First-principles data

Q: What does DFT-PBE give for a (110) slab of LiCrRu2 (space group Fm-3m, #225) (10.3 Å thick layer) (remark: doubtful)?
A: The E_surf is 2.1 J/m2.

Q: What does DFT-PBE give for a sheet of beta-GaS (space group P63/mmc) (2 layers)?
A: The calculated E_g is 2.1 eV.
When GaS (hexagonal layered, P63/mmc) is measured, the optical gap is 3.02 eV (few layers, film, 2 layers, UV-visible absorption spectroscopy).

Q: What does DFT-PBE give for a (11-20) slab of Si3Ge2Sn (space group P3m1, #156) (4.1-Å-thick slab passivated with hydrogen)?
A: The E_vac − E_VBM is 5.0 eV.

Task: estimate the DFT-PBEsol result for NbMoN2 (space group P-6m2, #187).
Answer: electronic DOS in a window of about ±0.2 eV centered on the Fermi energy 0.434 states/eV per atom and average Fermi velocity 4.994 10⁵ m/s

Task: estimate the vdW-DF-cx result for a neutral O-site vacancy (V_O) (site 5 of 6) in ordered Ga1.5Al0.5O3 (space group Cm, #8) (30-atom host supercell).
Answer: calculated largest energy gap near the Fermi level 2.172 eV and calculated HOMO-LUMO gap 2.172 eV
As measured, Ga1.5Al0.5O3 (alloy, monoclinic beta, C2/m) has a band gap of 5.15 eV (film, XPS energy loss onset).

Task: estimate the DFT-PBE result for BaSr2Ti3O9 (space group P3m1).
Answer: m_e* 0.97 m_e

Task: estimate the PBE+D3(BJ) result for Ta on the W site (Ta_W) in NbWS4 (space group P-6m2, #187) (sublattice concentration 1/4) (remark: doubtful).
Answer: electronic DOS in a window of about ±0.4 eV centered on the Fermi energy 0.470 states/eV per atom

Task: estimate the HSE06@PBE result for a (100) slab of monoclinic AlGaO3 (space group C2/m, #12) (15.7 Å thick layer).
Answer: CBM depth below vacuum 3.9 eV